orthorhombic red lead (space group Pbam, #55) by SevenNet-0 (machine-learned potential) → volume 18.0 Å³ per atom; vs experiment: Pb3O4 (P42/mbc): volume 18.20 Å³/atom (293 K, diffraction)
BaMgZnSe3 (space group Cmcm) by r2SCAN → volume 25.3 Å³ per atom